{"formula": "FeGe(OH)6", "sg": "P1, #1", "xc": "r2SCANh", "enthalpy of formation [eV per atom]": -1.3}
{"formula": "ZnSeO3", "sg": "Pbca, #61", "xc": "PET-OMat (a learned potential that was trained on PBE), at its own relaxed structure and not DFT's", "enthalpy of formation [eV per atom]": -1.1, "measured": "ZnSeO3 (phase not stated): formation enthalpy -155.9 kcal/mol, or -1.352 eV/atom (298 K)"}
{"formula": "ScSI", "sg": "Pmmn", "xc": "revPBE", "remark": "it relaxed far from the starting structure", "enthalpy of formation [eV per atom]": -1.6}
{"formula": "Cs2CdSn3Se8", "sg": "P212121, #19", "xc": "vdW-DF2", "enthalpy of formation [eV per atom]": -0.7}
{"formula": "rhodochrosite (MnCO3)", "sg": "R-3c, #167", "xc": "rev-vdW-DF2", "enthalpy of formation [eV per atom]": -1.5, "measured": "formation enthalpy -894.1 kJ/mol (hexagonal)"}
{"formula": "EuGe2-type SrGe2", "xc": "DFT-HSE06", "enthalpy of formation [eV per atom]": -0.5}
{"formula": "lithiophilite (LiMnPO4)", "xc": "PBE0", "enthalpy of formation [eV per atom]": -2.4}
{"formula": "monoclinic La2Ti2O7", "xc": "DFT-HSE06", "enthalpy of formation [eV per atom]": -3.5}
{"formula": "wulfenite (PbMoO4)", "xc": "DFT (LDA)", "enthalpy of formation [eV per atom]": -2.1, "measured": "formation enthalpy -1051.9 kJ/mol (wulfenite, 298.15 K)"}
{"formula": "D023 HfAl3", "sg": "I4/mmm", "xc": "DFT-r2SCAN", "enthalpy of formation [eV per atom]": -0.4, "measured": "formation enthalpy -148 kJ/mol (powder, 300 K, high-temperature direct drop calorimetry)"}
{"formula": "hexagonal ZnS", "xc": "DFT-r2SCAN", "enthalpy of formation [eV per atom]": -1.0, "measured": "ZnS (F-43m): formation enthalpy -205.98 kJ/mol (298 K, more stable of two crystalline forms)"}
{"formula": "rock-salt CaS", "xc": "DFT-r2SCAN", "enthalpy of formation [eV per atom]": -2.5, "measured": "formation enthalpy -2.478 eV/atom (298 K)"}
{"formula": "GdAg2", "sg": "I4/mmm, #139", "xc": "rVV10", "enthalpy of formation [eV per atom]": -0.3}
{"formula": "PtTe", "sg": "R-3m, #166", "xc": "revPBE+D3", "enthalpy of formation [eV per atom]": -0.3}
{"formula": "NbPt3", "sg": "P21/m, #11", "xc": "vdW-DF-cx", "enthalpy of formation [eV per atom]": -0.7}
{"formula": "α-SnO", "sg": "P4/nmm, #129", "xc": "PET-OMATPES (a learned potential that was trained on r2SCAN), at its own relaxed structure and not DFT's", "enthalpy of formation [eV per atom]": -1.3, "measured": "formation enthalpy -285.8 kJ/mol, or -1.481 eV/atom (romarchite)"}
{"formula": "beta-MnS", "xc": "revTPSS", "enthalpy of formation [eV per atom]": -0.6, "measured": "formation enthalpy -47.6 kcal/mol (β, sphalerite, 298 K)"}
{"formula": "Li2Pd3B", "sg": "P4332, #212", "xc": "rVV10", "enthalpy of formation [eV per atom]": -0.4}
{"formula": "Ni2NbSn", "sg": "Fm-3m, #225", "xc": "PBE0", "enthalpy of formation [eV per atom]": -0.3}
{"formula": "K2ZnSn2Se6", "sg": "P4/ncc, #130", "xc": "r2SCAN0", "enthalpy of formation [eV per atom]": -0.9}
{"formula": "YbPO4", "sg": "I41/amd", "xc": "r2SCAN, corrected for spin-orbit coupling", "enthalpy of formation [eV per atom]": -3.1, "measured": "formation enthalpy -1937 kJ/mol, or -3.346 eV/atom (powder, 298 K, oxide-melt drop solution calorimetry)"}
{"formula": "Yb2Ti2O7", "sg": "Fd-3m, #227", "xc": "revPBE+D3", "enthalpy of formation [eV per atom]": -3.0}
{"formula": "GdNi", "sg": "Cmcm, #63", "xc": "DFT-PBEsol", "enthalpy of formation [eV per atom]": -0.4, "measured": "formation enthalpy -60.6 kJ/mol (powder, direct synthesis calorimetry)"}
{"formula": "CsCl-type YIr", "xc": "DFT-r2SCAN", "enthalpy of formation [eV per atom]": -0.9, "measured": "formation enthalpy -0.683 eV/atom (powder, direct synthesis calorimetry at 1473 K)"}